Computed values

Task: estimate the DFT (LDA) result for the scandium bismuth antimonide Sc4BiSb2 (space group I-42d, no. 122).
Answer: N(E) within ~0.4 eV of EF 0.981 states/eV per atom

Task: estimate the DFT-HSE06 result for neutral antisite Se on the S sublattice (site 1 of 2) in Sc4AuSeS2 (space group P2/m, no. 10) (32-atom cell, μi = μi(pure element)) (remark: doubtful: it includes the strain energy of another functional's geometry).
Answer: E_f 0.54 eV

Task: estimate the PBEsol+DMFT result for a (110)-oriented surface of Mn-Fe-Al compound Mn2FeAl3 (space group P4/mmm, no. 123) (6.0 Å thick).
Answer: largest local d moment surviving at long times in the paramagnet 2.824 Bohr magnetons and max. d-shell μ_inst 3.127 Bohr magnetons

Q: What does DFT-r2SCAN give for the (110) surface of NpTe (space group Fm-3m) (10.8 Å film)?
A: The N(E) within ~0.2 eV of EF is 0.743 states/eV per atom and the largest single-site spin moment (m_max) is 4.321 Bohr magnetons.

Task: estimate the WC result for the (010) surface of MgIn2 (space group Cm) (8.4 Å film).
Answer: E_vac − EF 3.38 eV

Task: estimate the DFT-r2SCAN result for a (111)-oriented surface of magnesium indium nitride Mg6In2N (space group Fm-3m, no. 225) (15.3 Å thick).
Answer: calculated band-gap energy 0.00 eV

Q: What does DFT (LDA) give for a (10-10)-oriented film of Ba-Rh-In compound BaRh2In (approximately 12 Å thick, indexed in the ordered unit cell, with Co on the outermost Rh sites)?
A: The E_vac − EF is 2.56 eV.

Task: estimate the DFT-r2SCAN result for a (010)-oriented surface of Ru-Co-Ni-Al compound Ru2Co2NiAl5 (space group Amm2, no. 38) (4.1 Å thick).
Answer: γ_surf 2.35 J m⁻²

Task: estimate the DFT-r2SCAN result for the neutral Rb self-interstitial in Rb2PdCl3I (space group Amm2, no. 38) (periodic cell with 28 atoms).
Answer: largest displacement magnitude among host-lattice atoms 0.371 Å

Q: What does DFT-HSE06 give for a (010)-oriented surface of palladium selenide Pd5Se (space group C2/m, no. 12) (6.5 Å thick) (remark: doubtful: it includes the strain energy of another functional's geometry)?
A: The γ_surf is 0.96 J m⁻².

Task: estimate the TM result for a neutral Te monovacancy (next to 2 Hf and 1 Ti) in a sheet of hafnium zirconium titanium telluride Hf2ZrTiTe8 (periodic cell with 36 atoms).
Answer: N(E) within ~0.4 eV of EF 0.422 states/eV per atom

Task: estimate the HISS result for a (100)-oriented surface of zirconium ruthenium silicide ZrRu2Si2 (space group I4/mmm, no. 139) (4.1 Å thick).
Answer: calculated band-gap energy 0.00 eV

Task: estimate the DFT-HSE06 result for the (100) surface of Rh5Ge3 (space group Pbam) (5.4 Å film).
Answer: calculated band-gap energy 0.00 eV
In the lab, bulk Rh5Ge3 (Pbam) shows a band gap of 0 eV (a metal, no gap).

Task: estimate the DFT-r2SCAN result for neutral antisite vanadium on the Sr sublattice in strontium nickel vanadium oxide SrNi2V2O8 (space group R-3, no. 148) (periodic cell with 52 atoms).
Answer: average outward movement of the atoms coordinating the defect site 0.007 Å and largest displacement magnitude among host-lattice atoms 0.454 Å

Task: estimate the HSE12s result for the palladium germanide Pd8Ge (space group I4/mmm, no. 139).
Answer: N(E) within ~0.4 eV of EF 0.779 states/eV per atom

Q: What does DFT-HSE06 give for a (110)-oriented surface of Co-Ni compound CoNi5 (space group P4/mmm, no. 123) (5.2 Å thick) (remark: doubtful: it includes the strain energy of another functional's geometry)?
A: The γ_surf is 1.45 J m⁻².

Task: estimate the DFT-r2SCAN result for substitutional Pd on the Co site (site 2 of 2) in Co-Pt-Ni compound Co4PtNi15 (space group P4/mmm, no. 123) (Pd doping level: 12.5%).
Answer: N(E) within ~0.4 eV of EF 1.052 states/eV per atom, spin polarisation near the Fermi level -73.06 %, total spin moment per cell 36.98 Bohr magnetons and largest single-site spin moment (m_max) 2.070 Bohr magnetons

Q: What does DFT-HSE06 give for the Ti-Pd compound Ti2Pd5 (space group P-1, no. 2)?
A: The N(E) within ~0.4 eV of EF is 0.502 states/eV per atom.

Task: estimate the DFT-r2SCAN result for Zn8BS9 (space group R3m, no. 160) (distant dopant pair) (remark: doubtful).
Answer: binding energy Eb of the defect pair (negative for attraction) -0.253 eV

Task: estimate the optB86b-vdW result for 1T-NbTe2 (space group P-3m1, no. 164).
Answer: N(E) within ~0.4 eV of EF 0.613 states/eV per atom

Task: estimate the DFT-PBEsol result for the Ni-Zn-Al compound Ni4ZnAl (space group C2/m, no. 12).
Answer: heat of formation -0.30 eV/atom

Q: What does DFT-HSE06 give for a (100)-oriented film of V-Pd compound VPd2 (thickness of about 12 Å, with substitution of the outermost Pd by Cu)?
A: The N(E) within ~0.2 eV of EF is 0.495 states/eV per atom.

Q: What does DFT-PBEsol give for a neutral Sn monovacancy in tin cobalt germanide SnCo3Ge2 (space group P6/mmm, no. 191) (periodic cell with 36 atoms)?
A: The N(E) within ~0.4 eV of EF is 0.795 states/eV per atom, the spin polarisation near the Fermi level is -13.04 %, the total spin moment per cell is 1.657 Bohr magnetons and the largest single-site spin moment (m_max) is 0.273 Bohr magnetons.

Q: What does DFT-PBEsol give for the strontium palladium silver antimonide Sr2PdAg3Sb4 (space group P-4m2, no. 115)?
A: The N(E) within ~0.4 eV of EF is 0.349 states/eV per atom.

Task: estimate the DFT-HSE06 result for Yb2H2BrCl (space group P4mm, no. 99) (remark: doubtful: two programs disagree under PBEsol).
Answer: calculated band-gap energy 2.74 eV

Q: What does DFT-PBEsol give for the vanadium ruthenium germanide VRu4Ge3 (space group I4/mmm, no. 139)?
A: The N(E) within ~0.2 eV of EF is 0.498 states/eV per atom, the isotropic shear modulus μ (Hill approximation) is 94.55 GPa, the Young's modulus (Voigt–Reuss–Hill average) is 251.7 GPa, the C11 is 375.0 GPa, the C12 is 200.2 GPa and the C13 is 168.2 GPa.

Task: estimate the DFT-r2SCAN result for Ca2LaYIr2Zn2 (space group C2).
Answer: theoretical density 7.202 g/cc, nearest-neighbor distance averaged over all atoms 2.775 Å, a 9.181 Å, b lattice parameter 11.25 Å, unit cell dimension c 8.217 Å and conventional unit-cell parameter β 116.5 deg

Q: What does DFT-PBEsol give for a (101)-oriented surface of Zr-Au-In compound Zr3Au2In (space group P4/mmm, no. 123) (12.0 Å thick)?
A: The calculated band-gap energy is 0.00 eV.

Q: What does DFT-r2SCAN give for an InGaNAs(110) slab (space group Pmc2_1, no. 26) (13.2 Å thick)?
A: The nearest-neighbor distance averaged over all atoms is 2.109 Å, the vertical distance between the film's topmost and bottommost nuclei is 12.04 Å and the shortest nearest-neighbor distance is 1.822 Å.

Q: What does DFT-r2SCAN give for a neutral Ti monovacancy in titanium lead oxide TiPbO4 (space group I4_1md, no. 109) (periodic cell with 24 atoms)?
A: The average outward movement of the atoms coordinating the defect site is 0.230 Å and the largest displacement magnitude among host-lattice atoms is 0.460 Å.

Task: estimate the DFT-r2SCAN result for a sheet of InSiTeS2.
Answer: reciprocal of the direction-averaged inverse hole effective mass 0.684 mₑ

Q: What does DFT-PBEsol give for BaSF (space group C2/m, no. 12)?
A: The calculated maximum gap around the Fermi energy is 2.350 eV and the calculated HOMO-LUMO energy gap ΔEHL is 2.350 eV.
As measured, BaSF (C2/m) has a band gap of 2.7 eV (optical reflectance).